First-principles data

Task: estimate the hybrid DFT (HSE06) result for a Hg substitutional on Ag in AgCNS (Pnnm, No. 58) (on 1 of 8 sublattice sites).
Answer: calculated width of the largest electronic gap close to EF 1.495 eV, calculated HOMO-LUMO gap 0.631 eV, net spin magnetisation per cell 1 μB and maximum local spin moment 0.289 μB
Experiment gives AgCNS (C2/c) a band gap of 3.4 eV (powder, nanostructure, diffuse reflectance).

Task: estimate the HSE06+D3 result for TiSnPtS6 (titanium tin platinum sulfide) (R3, No. 146).
Answer: calculated E_gap 1.56 eV

Q: What does DFT (r2SCAN) give for a Zr substitutional on Ba in Ba4BiSe2 (barium bismuth selenide) (I41/amd, No. 141) (on 1 of 16 sublattice sites)?
A: The c lattice constant is 10.37 Å, the ⟨d⟩ from the doped site to its 6 NNs is 3.156 Å and the per-atom volume change ΔV/V0 is -2.943 %.

Task: estimate the GAM result for ScAuSn intermetallic (P63mc, No. 186).
Answer: electronic density of states near the Fermi level (within about 0.2 eV) 0.249 states/eV per atom

Q: What does HISS give for ScZnGaAl intermetallic (Pmmm, No. 47)?
A: The electronic density of states near the Fermi level (within about 0.4 eV) is 0.236 states/eV per atom.

Q: What does DFT (PBEsol) give for Co substituting for Mn in VCr2Mn (I4/mmm) (1 in 8)?
A: The electronic density of states near the Fermi level (within about 0.4 eV) is 0.823 states/eV per atom, the spin polarization P close to the Fermi level is 7.48 %, the net spin magnetisation per cell is 1.338 μB and the maximum local spin moment is 0.965 μB.

Task: estimate the DFT (PBEsol) result for an In substitutional on vanadium in NbVO5 (niobium vanadium oxide) (Pnma, No. 62) (on 1 of 4 sublattice sites).
Answer: substitution energy E_sub 8.20 eV

Task: estimate the hybrid DFT (HSE06) result for a Mn substitutional on Fe in Fe2AlB2 MAB phase (on 1 of 10 sublattice sites) (remark: doubtful).
Answer: substitution energy E_sub 0.39 eV